Calculated properties

Within GGA-PBEsol, Ti3AuIn2 (P4/mmm) is found to have a volume per atom of 17.7 Å^3/atom. Within rev-vdW-DF2, 4Hb-TaS2 (P63/mmc) (-1.5% uniaxial strain along [1-100]) is found to have an electronic density of states near the Fermi level (within about 0.4 eV) of 0.517 states/eV per atom, an energy difference ΔE with respect to the unstrained lattice of 2.474 meV/atom and a σ_uniaxial (tensile > 0) of -2.718 GPa. Within DFT-LDA, FeIn5 (I4/mcm) is found to have a magnetic moment of 0.34 Bohr magnetons per atom. Within SCAN, Nb3Co2NiSi3 (P3m1) is found to have a reflectivity R(λ = 589 nm) of 49.03 %, a refractive index n (λ = 589 nm) of 4.787, a 589 nm extinction coefficient of 2.019, a refractive index n (λ = 193 nm) of 1.507 and a 193 nm extinction coefficient of 2.626. Within rVV10, P2TeO8 (C2/m) (remark: doubtful: it relaxed to a cell whose proportions differ from the given one's by over 8%) is found to have a formation energy from the elements of -1.45 eV/atom. Mo2Co5Ru (Amm2) was studied in GGA-PBEsol, where its calculated density equals 10.54 g/cm^3, its mean nearest-neighbour distance equals 2.489 angstrom, its a equals 4.079 angstrom, its unit-cell parameter b equals 5.115 angstrom, its c lattice constant equals 8.872 angstrom and its avg. NN distance at the Ru site (12 neighbors) equals 2.546 angstrom. Bi2YS4Cl (C2/m) was studied in r²SCAN, where its average electron effective mass equals 0.29 m0. Within HSE, Al2B4As3PSb2 (Cm) (+3% uniaxial strain along [010], other dimensions held) is found to have a mean nearest-neighbour distance of 2.178 angstrom, a shortest Sb–neighbor distance in the first coordination shell of 2.255 angstrom and a distance from antimony to the furthest atom in its first coordination sphere of 2.296 angstrom. SrCaF4 (P4/mmm) (-2% biaxial strain in the (001) plane) was studied in HSE, where its volume per atom equals 14.6 Å^3/atom. Within HSE, Pt2NiSi3 (R3m) (-1% biaxial strain in the (11-20) plane) is found to have an electronic density of states near the Fermi level (within about 0.2 eV) of 0.289 states/eV per atom, an energy difference ΔE with respect to the unstrained lattice of 1.864 meV/atom and an avg. in-plane stress (+ = tension) of -1.790 GPa. Within r²SCAN, SnO2 (tin(IV) oxide) (I4/m) is found to have a volume per atom of 15.2 Å^3/atom. In the lab, SnO2 (P42/mnm) shows a volume of 11.91 Å³/atom (diffraction). Within PET-OMat-S (machine-learned potential), TlBiCl6 (R-3m) is found to have a volume per atom of 35.5 Å^3/atom. La2Ru2PbSi (P4mm) was studied in r²SCAN, where its volume per atom equals 23.8 Å^3/atom. Au3PO4 (P-43m) was studied in MS0, where its calculated band-gap energy equals 0.00 eV. Within PBEsol+DMFT, ZrVI6 (P-31m) is found to have a largest long-lived d-shell local moment in the paramagnetic state of 3.002 μB and a largest instantaneous d-shell moment m_inst of 3.145 μB. Within SevenNet-l3i5+D3(BJ) (machine-learned potential), C2H8CdI2N4O2 (P21/c) is found to have a frequency of the lowest Γ-point optical mode (negative values denote imaginary frequencies) of 23.06 cm^-1. NbMo2Se4Te2 (P-6m2) was studied in DFT-LDA, where its electronic density of states near the Fermi level (within about 0.2 eV) equals 0.521 states/eV per atom and its maximum spin magnetic moment on a single atom equals 0.005 μB. RuCoNiCu2Al5 (Amm2) (-3.6% uniaxial strain along [001], other dimensions held) was studied in HSE, where its magnetic moment equals 0.07 Bohr magnetons per atom. Within OFR2, Hg2CdTe3 (I4/mmm) is found to have an electronic density of states near the Fermi level (within about 0.2 eV) of 0.530 states/eV per atom. Ta3V3N10 (Amm2) (+1% biaxial strain in the (001) plane) was studied in GGA-PBEsol, where its volume per atom equals 11.7 Å^3/atom. Zr3Pd4In2 (P-3m1) (at 3 GPa) was studied in GGA-PBEsol, where its volume per atom equals 17.5 Å^3/atom. CdHgZn2S4 (Pm) was studied in Stillinger-Weber (force field), where its volume per atom equals 22.3 Å^3/atom. Cs2NaCoC6N6 (Fm-3m) (+2.4% biaxial strain in the (001) plane) was studied in HLE17, where its calculated band-gap energy equals 4.42 eV. ZrNb2Al4 (I4/mmm) was studied in SG4, where its volume per atom equals 17.3 Å^3/atom.